Calculated properties

C5 Ta1 Ti4 (R-3m), biaxial ε∥ = -0.75%, (0001) plane by GGA-PBEsol → calculated band gap 0.00 eV
ordered In0.5Ga0.5Se0.5Te0.5 (Cm) by HSE06@PBE → calculated smallest direct gap 0.657 eV
CuGaS2 (R3m) by revPBE+D3(BJ) → volume 16.8 Å³/atom [measured: CuGaS2 (I-42d): volume = 18.72 Å³/atom (diffraction)]
hexagonal close-packed Os by GGA-PBEsol → lattice constant a 2.731 Å, lattice constant c 4.305 Å, density 22.71 g/cm³, mean distance to the nearest neighbour 2.668 Å [measured: a = 2.74, c = 4.32 Å (hcp, 298 K), density = 22.48 g/cm³ (hcp, 298 K)]
β-Si3N4 (P63/m), +2% biaxial strain parallel to (0001), zero out-of-plane strain by GFN1-xTB (tight binding) → hole mass (harmonic mean over directions) 1.805 m_e, energy relative to the unstrained cell 13.02 meV/atom, mean in-plane stress, positive in tension 8.824 GPa
Ge2 O6 Sn1 Zr1 (P4/mmm) by GGA-PBE → volume 13.7 Å³/atom
Nb2 Ru7 Ta5 (P4/mmm) by revPBE (remark: doubtful: it includes the strain energy of another functional's geometry) → formation energy -0.29 eV/atom
LT-TiPtGe, biaxial ε∥ = -0.8%, (001) plane by GGA-PBEsol → hole mass (harmonic mean over directions) 0.647 m_e, energy relative to the unstrained cell 1.381 meV/atom, mean in-plane stress, positive in tension -1.519 GPa
NaAgTa2O6 (R3) by GGA-PBEsol → electron effective mass 0.45 m_e
Re1 S4 W1 (P-6m2) by rev-vdW-DF2 → lattice constant a 3.176 Å, lattice constant c 12.22 Å, density 7.748 g/cm³, mean distance to the nearest neighbour 2.411 Å
Ca1 Cd1 S3 Zn1 (P3m1) by GLLB-SC → hole mass (harmonic mean over directions) 0.761 m_e
ordered AlTe0.25Se0.5S0.25, atomically thin sheet, biaxially strained in plane by +1.5% by LDA (remark: without LO-TO splitting) → highest zone-center phonon 455 cm-1
Ge1 Hf1 O8 Ti1 Zr1 (I-4), biaxial ε∥ = +2%, (001) plane by GGA-PBE → calculated smallest direct gap 3.192 eV
ordered Sn1.5Ge1.5N4 (Imm2) by GGA-PBEsol → hole mass (harmonic mean over directions) 0.752 m_e
WP (P-6m2) by SevenNet-0 (machine-learned potential) → lowest optical phonon at the zone centre (negative if imaginary) 221.4 cm⁻¹
NbVO5 (Cm) by PET-MAD-S 1.6 (machine-learned potential) → volume 13.1 Å³/atom